Formula  Symmetry  System  Method  Result  observed
Hf₂PdNiSi₄  Pm, #6  -  optB88-vdW  density of states within about 0.2 eV of the Fermi level 0.514 states/eV per atom  -
TaNbCo3Ni3  Amm2  -  LDA  density of states within about 0.2 eV of the Fermi level 0.839 states/eV per atom; largest spin moment on one atom 0.007 μB  -
LaNiGa₃  I4mm, #107  +1.5% uniaxial strain along [001]  HSE06  density of states within about 0.2 eV of the Fermi level 0.344 states/eV per atom  -
MnCo₃  P6̄m2, #187  on the lattice of WCo3  PBEsol  density of states within about 0.2 eV of the Fermi level 1.286 states/eV per atom; mean Fermi velocity 2.025 10⁵ m/s; spin polarisation near the Fermi level -37.02 %; largest spin moment on one atom 2.995 μB; magnetocrystalline anisotropy (positive for an easy axis) -0.307 meV/atom; magnetocrystalline anisotropy per volume (positive for an easy axis) -4.126 MJ/m³  unstrained Co0.75Mn0.25 (alloy, Fm-3m): ordered moment = 0.6 μB (for Co, average moment)